Calculated properties

HSEsol predicts that Au3Ti2 in No. 12 has a net spin moment of 0.52 μ_B/atom. rev-vdW-DF2 gives Ga2Ti5W in No. 139 (remark: doubtful: the average over energy may be far from the value at the Fermi level itself, and can even change the other way) an electronic DOS in a window of about ±0.2 eV centered on the Fermi energy of 1.184 states/eV per atom. r2SCAN+SOC gives AuPd2Zr in No. 139 a cell volume per atom of 16.7 Å³ per atom. rev-vdW-DF2+SOC gives Sr2K2NiO2Se2 in I4/mmm a net spin moment of 0.14 μ_B/atom. GFN1-xTB (tight binding) gives B4P3Sb in No. 156 (+0.5% [1-100] uniaxial strain) a lowest Γ-point phonon frequency excluding acoustic modes (imaginary reported as negative) of 88.73 1/cm. DFT (r2SCAN) predicts that ordered In0.75Ga0.25P0.75Sb0.25 in No. 8 has a length of lattice vector a of 13.94 Å, a length of lattice vector b of 4.202 Å, a c of 7.321 Å, a D_calc of 4.945 g cm⁻³, a nearest-neighbor distance averaged over all atoms of 2.514 Å and a β (conventional cell) of 99.81 degrees. DFT (PBEsol) predicts that WFe2Ni in P4/mmm has a bulk modulus B of 238 GPa. PBEsol+D3 gives AgGaSe2 in No. 84 a cell volume per atom of 27.8 Å³ per atom. Measurements on AgGaSe2 (I-42d) find a volume of 24.26 Å³/atom (diffraction). hybrid DFT (HSE06) predicts that HfLa2Y in No. 47 (remark: doubtful: it includes the strain energy of another functional's geometry) has a formation energy of 0.20 eV/atom. PET-OMat-S (machine-learned potential) gives HgIn4Sb4Se in No. 160 (remark: without LO-TO splitting) a highest-frequency Γ mode without LO–TO splitting of 190 1/cm. vdW-DF2 gives H2PtZr2 in No. 139 a bulk modulus B of 128 GPa. DFT (PBEsol) gives I6PbTlY in No. 149 a direction-averaged hole mass m_h (harmonic mean) of 1.549 m_e, a modulus of rigidity (Hill average) of 4.35 GPa, a Hill-averaged Young's modulus of 11.82 GPa, an elastic constant C11 of 24.05 GPa and an elastic constant C12 of 15.56 GPa.